Simulation summary

## KLiBi2O6 (P-31m), (0001) surface
r²SCAN+rVV10 results
ionization energy (IE) calculated with a semilocal XC functional: 4.96 eV
χ (semilocal DFT): 2.76 eV

## TlScSe<sub>2</sub> (R-3m, No. 166), (0001) face
r²SCAN+rVV10 results
ionization energy (IE) calculated with a semilocal XC functional: 3.36 eV
χ (semilocal DFT): 2.70 eV

## BaBiO<sub>2</sub>I (P4/nmm, No. 129), (001) face
r²SCAN+rVV10 results
ionization energy (IE) calculated with a semilocal XC functional: 6.86 eV
χ (semilocal DFT): 5.22 eV

## α-quartz-type GaAsO<sub>4</sub> (P3<sub>1</sub>21, No. 152), (01-12) face
r²SCAN+rVV10 results
ionization energy (IE) calculated with a semilocal XC functional: 9.10 eV
χ (semilocal DFT): 5.00 eV

## PbZrSi<sub>2</sub>O<sub>8</sub> (Pmma, No. 51), (100) face
r²SCAN+rVV10 results
ionization energy (IE) calculated with a semilocal XC functional: 8.18 eV
χ (semilocal DFT): 6.28 eV

## AgGaGeS4 (I-4), (100) surface
r²SCAN+rVV10 results
ionization energy (IE) calculated with a semilocal XC functional: 6.89 eV
χ (semilocal DFT): 4.58 eV

## V<sub>2</sub>Mo<sub>2</sub>O<sub>11</sub> (P-1, No. 2), (1-10) face
r²SCAN+rVV10 results
ionization energy (IE) calculated with a semilocal XC functional: 8.16 eV
χ (semilocal DFT): 6.53 eV

## LiInGeO<sub>4</sub> (P4<sub>1</sub>22, No. 91), (001) face
r²SCAN+rVV10 results
ionization energy (IE) calculated with a semilocal XC functional: 8.28 eV
χ (semilocal DFT): 5.31 eV

## α-GeSe (Pnma, No. 62), (100) face
r²SCAN+rVV10 results
ionization energy (IE) calculated with a semilocal XC functional: 4.88 eV
χ (semilocal DFT): 3.82 eV
measured: ionisation energy 5.12 eV (orthorhombic layered, (100) face, UPS); GeSe (Pnma): electron affinity 4.27 eV (ionisation energy less the band gap)

## SrInIO<sub>6</sub> (P312, No. 149), (11-20) face
r²SCAN+rVV10 results
ionization energy (IE) calculated with a semilocal XC functional: 7.87 eV
χ (semilocal DFT): 4.74 eV

## MoSI (F-43m, No. 216), (100) face
r²SCAN+rVV10 results
ionization energy (IE) calculated with a semilocal XC functional: 5.17 eV
χ (semilocal DFT): 3.91 eV

## CsMgCl3 (P63/mmc), (10-10) surface
r²SCAN+rVV10 results
ionization energy (IE) calculated with a semilocal XC functional: 6.49 eV
χ (semilocal DFT): 0.34 eV

## TlAlF<sub>6</sub> (R-3, No. 148), (01-12) face
r²SCAN+rVV10 results
ionization energy (IE) calculated with a semilocal XC functional: 10.75 eV
χ (semilocal DFT): 6.81 eV

## ThPtGe (F-43m), (110) surface
r²SCAN+rVV10 results
ionization energy (IE) calculated with a semilocal XC functional: 3.69 eV
χ (semilocal DFT): 3.32 eV

## RbKCuP (Pbcm, No. 57), (100) face
r²SCAN+rVV10 results
ionization energy (IE) calculated with a semilocal XC functional: 1.29 eV
χ (semilocal DFT): -0.05 eV

## HgZnGeS4 (I-4), (001) surface
r²SCAN+rVV10 results
ionization energy (IE) calculated with a semilocal XC functional: 6.29 eV
χ (semilocal DFT): 4.45 eV